| compound | space group | theory | cell volume per atom [A^3/atom] | observed |
|---|---|---|---|---|
| Ba2Mn2Bi2O | P6_3/mmc | r2SCAN meta-GGA | 28.9 | volume 28.68 Å³/atom (diffraction) |